Simulation summary

Calculations on ZnSnSbBi (R3m, No. 160) with PET-OMat-S (machine-learned potential) (remark: without LO-TO splitting) yield a highest zone-center phonon of 172 cm⁻¹.
With SCAN, we obtain for Sc2Y3AlN6 (Cmmm, No. 65) (remark: doubtful: it includes the strain energy of another functional's geometry) a formation energy of -1.83 eV per atom.
Calculations on zinc blende BeO with Tersoff (force field) yield an energy relative to the P42/mnm structure of -162.8 meV/atom.
Calculations on SiSe2 (I-42d, No. 122) ((001) plane strained biaxially by +3.6%) with WC yield a volume of 26.1 Å³ per atom. Experiment gives unstrained SiSe2 (Ibam) a volume of 28.25 Å³/atom (diffraction).
Calculations on Nb5Fe (Cmmm, No. 65) (lattice parameters set to V5Fe values) with MACE-MPA-0 (machine-learned potential) (remark: without LO-TO splitting) yield a highest zone-center phonon of 383 cm⁻¹.
With MS-PBEl, we obtain for 3R-TaS2 (R3m, No. 160) ((0001) plane strained biaxially by -2%) a density of states within about 0.2 eV of the Fermi level of 0.709 states/eV per atom and a mean Fermi velocity of 2.847 10⁵ m/s.
With LDA, we obtain for CuAg (P-6m2, No. 187) a formation energy of 0.13 eV per atom.
Calculations on Zn3TeS2 (I212121, No. 24) with r²SCAN+rVV10 yield a computed smallest direct gap of 1.549 eV.
With PET-OMat-S (machine-learned potential), we obtain for 2H-CuAlO2 (P63/mmc, No. 194) ((11-20) plane strained biaxially by -2%) a volume of 9.9 Å³ per atom. In experiments on unstrained CuAlO2 (P63/mmc), the volume is 9.99 Å³/atom (diffraction).
With r²SCAN, we obtain for K2S2O5 (P21/m, No. 11) ((001) plane strained biaxially by -1.5%) a volume of 17.3 Å³ per atom. Experiment gives unstrained K2S2O5 (P21/m) a volume of 17.50 Å³/atom (diffraction).
With HSE06, we obtain for Sc2NbVO7 (Cm, No. 8) a largest spin moment on one atom of 1.544 μB.
Calculations on Ca2SSe (P4/mmm, No. 123) ((001) plane strained biaxially by +1.5%) with LAK yield a computed smallest direct gap of 2.974 eV.
Calculations on KAuSe2 (P4/mbm) (-3% biaxial strain in the (100) plane) with r²SCAN+D3(BJ) yield a lowest optical phonon at the zone centre (negative if imaginary) of 26.06 cm⁻¹.
Calculations on IrNi5 (Cmmm) (-0.75% biaxial strain in the (010) plane) with PBEsol yield a volume of 11.0 Å³ per atom.
With LC-ωPBE, we obtain for HfTi2GeO8 (Cmm2, No. 35) a computed smallest direct gap of 8.794 eV.
With r²SCAN+rVV10, we obtain for MnInNO (Pmc21, No. 26) (remark: not the ground state; doubtful: it includes the strain energy of another functional's geometry) a formation energy of -0.93 eV per atom.
With PBEsol, we obtain for MgTiSe3 (R-3, No. 148) (remark: doubtful) a mean electronic relative permittivity of 18.28 and a long-wavelength refractive index (mean over directions) of 4.275.
With r²SCAN+SOC, we obtain for BaCaPtGa (R3m, No. 160) a density of states within about 0.2 eV of the Fermi level of 0.893 states/eV per atom.
Calculations on LaPdIrGe2 (I-4m2) with LAK yield a volume of 20.0 Å³ per atom.
Calculations on Zr3NiN (Cmcm, No. 63) with PET-OMat-S (machine-learned potential) yield a lowest optical phonon at the zone centre (negative if imaginary) of 88.62 cm⁻¹.
Calculations on InGaO2 (R-3m) with r²SCAN+D3(BJ)-ATM yield a density of states within about 0.4 eV of the Fermi level of 0.038 states/eV per atom.
Calculations on LiCaRuGa3 (R3m, No. 160) with optB88-vdW yield a density of states within about 0.4 eV of the Fermi level of 0.523 states/eV per atom.
Calculations on Ga3Sb3Te4Se2 (P-1, No. 2) with LDA (remark: doubtful: it includes the strain energy of another functional's geometry) yield a formation energy of -0.16 eV per atom.
With EAM (force field), we obtain for Ti4MoCu3 (P4/mmm, No. 123) a bulk modulus of 124 GPa.